{"compound": "ZrNb5N6", "space_group": "Cmmm, orthorhombic", "system": "at p = 12 GPa", "method": "TPSS", "N(E) within ~0.4 eV of E_F [states/eV per atom]": 0.422}
{"compound": "AlB3N2As2", "space_group": "Pmm2", "method": "rev-vdW-DF2", "theoretical band gap [eV]": 0.34}
{"compound": "Cd2SiGeO6", "space_group": "R-3", "method": "DFT-PBEsol", "theoretical direct gap E_g,dir [eV]": 1.830}
{"compound": "Ge5Si", "space_group": "I-4m2, tetragonal", "method": "DFT-HSE06", "theoretical band gap [eV]": 0.99}
{"compound": "RhCu2", "space_group": "P-3m1, trigonal", "method": "DFT-PBEsol", "N(E) within ~0.2 eV of E_F [states/eV per atom]": 0.822}
{"compound": "zinc silicon nitride", "space_group": "P3m1, trigonal", "system": "ε_biax = +1.5% in the (0001) plane, all other strains zero", "method": "vdW-DF-cx", "lowest zone-centre optic mode frequency (negative when imaginary) [cm^-1]": 161.9}
{"compound": "Ba2In2O5", "space_group": "Ima2", "system": "-2% uniaxial strain along [100]", "method": "WC", "remark": "doubtful", "harmonic average of the effective mass of holes over crystal directions [m_0]": 0.771}
{"compound": "hcp titanium", "method": "DFT-r2SCAN", "N(E) within ~0.2 eV of E_F [states/eV per atom]": 0.871, "⟨v_F⟩ [10⁵ m/s]": 3.240}
{"compound": "Ti5Nb2N7", "space_group": "C2/m, monoclinic", "system": "C2/m-type order, 33% pairs of dissimilar atoms", "method": "PET-OMat-S (machine-learned potential)", "V/N [Å3/atom]": 10.0}
{"compound": "La2Ni7As4", "space_group": "Pmn21, orthorhombic", "method": "DFT-PBE", "lattice parameter a [angstrom]": 3.958, "b lattice parameter [angstrom]": 9.483, "c [angstrom]": 10.80}
{"compound": "TaNb2SbO10", "space_group": "P4mm, tetragonal", "method": "PW91", "remark": "doubtful: it includes the strain energy of another functional's geometry", "formation enthalpy [eV atom⁻¹]": -2.29}
{"compound": "Sc3InAl4N8", "space_group": "R-3m, rhombohedral", "system": "using the Sc3GaAl4N8 cell parameters", "method": "DFT-PBE", "mean NN distance [angstrom]": 2.095, "avg. NN distance at the In site (6 neighbors) [angstrom]": 2.238}
{"compound": "violarite (FeNi2S4)", "system": "(110) plane strained biaxially by -0.5%", "method": "PET-MAD-S 1.6 (machine-learned potential)", "total energy per atom referenced to zero strain [meV/atom]": 0.501, "average in-plane normal stress (+ tensile, − compressive) [GPa]": -1.140}
{"compound": "FeCoPt", "space_group": "Imm2, orthorhombic", "method": "SevenNet-l3i5 (machine-learned potential)", "remark": "doubtful: it relaxed to a cell whose proportions differ from the given one's by over 8%; without LO-TO splitting", "ω_max(Γ) [cm^-1]": 243}
{"compound": "TeSe5", "space_group": "C2, monoclinic", "method": "DFT-PBE", "lattice parameter a [angstrom]": 7.835, "c [angstrom]": 10.42, "theoretical density [g/cm³]": 4.857, "mean NN distance [angstrom]": 2.451, "∠(a, c) of the conventional cell [degrees]": 91.12, "smallest first-neighbour distance of selenium [angstrom]": 2.404}
{"compound": "SrAu5", "space_group": "P6/mmm", "method": "DFT-PBEsol", "V/N [Å3/atom]": 20.8, "expt.": "volume 21.10 Å³/atom (diffraction)"}
{"compound": "MnGeO4", "space_group": "Cmmm, orthorhombic", "method": "MACE-MPA-0 (machine-learned potential)", "remark": "not the ground state", "G_VRH [GPa]": 108.2, "E_Hill [GPa]": 271.0}
{"compound": "MgHg2S2Se", "space_group": "P3m1, trigonal", "method": "DFT-PBEsol", "V/N [Å3/atom]": 25.6}
{"compound": "HfZrS4", "space_group": "Pc, monoclinic", "method": "DFT-PBE", "harmonic average of the effective mass of holes over crystal directions [m_0]": 0.477}
{"compound": "Ta2NbGe6", "space_group": "C222, orthorhombic", "method": "rSCAN", "N(E) within ~0.2 eV of E_F [states/eV per atom]": 0.359}
{"compound": "HgAl2SiO6", "space_group": "P-3m1, trigonal", "method": "HSE06@PBE", "theoretical direct gap E_g,dir [eV]": 1.831}
{"compound": "ZrW2", "space_group": "Fd-3m, cubic", "method": "revPBE", "V/N [Å3/atom]": 18.9, "expt.": "volume 18.36 Å³/atom (diffraction)"}
{"compound": "BeSc3PS4", "space_group": "P-43m, cubic", "method": "DFT-HSE06", "theoretical direct gap E_g,dir [eV]": 2.121}
{"compound": "WMoTe4", "system": "two-dimensional crystal", "method": "DFT-PBEsol", "CBM depth below vacuum [eV]": 3.67}
{"compound": "HLuO2", "space_group": "Pa-3, cubic", "method": "PET-OMat-S+D3(BJ) (machine-learned potential)", "V/N [Å3/atom]": 9.9}
{"compound": "W2SSe3", "space_group": "Pmn21, orthorhombic", "system": "+5.4% shear, axes [100] and [010]", "method": "r2SCAN+D3(BJ)", "mean NN distance [angstrom]": 2.486, "smallest first-neighbour distance of sulfur [angstrom]": 2.410, "maximum first-shell S–neighbour separation r_max [angstrom]": 2.416}
{"compound": "Ag6GeMoS8", "space_group": "Pm, monoclinic", "method": "DFT-PBEsol", "V/N [Å3/atom]": 21.7}
{"compound": "zincblende SiGe", "method": "DFT (LDA)", "mean electronic dielectric constant ε_∞": 14.89}
{"compound": "NdRuO3", "space_group": "Pm-3m, cubic", "method": "DFT (LDA)", "N(E) within ~0.2 eV of E_F [states/eV per atom]": 2.762, "spin polarization around the Fermi energy [%]": 76.52, "largest single-site spin moment (m_max) [μ_B]": 3.258}
{"compound": "SrScCu10", "space_group": "P6/mmm, hexagonal", "method": "SevenNet-0 (machine-learned potential)", "bulk modulus K [GPa]": 103}
{"compound": "CoCuAg2", "space_group": "P4/mmm, tetragonal", "method": "SevenNet-l3i5 (machine-learned potential)", "stiffness matrix element C44 [GPa]": 60.48}
{"compound": "TaMo3N4", "space_group": "P2/m, monoclinic", "system": "uniaxial strain ∥ [001]: +0.75%", "method": "DFT-r2SCAN", "maximum first-shell Ta–neighbour separation r_max [angstrom]": 2.199, "average transverse strain [%]": -0.195}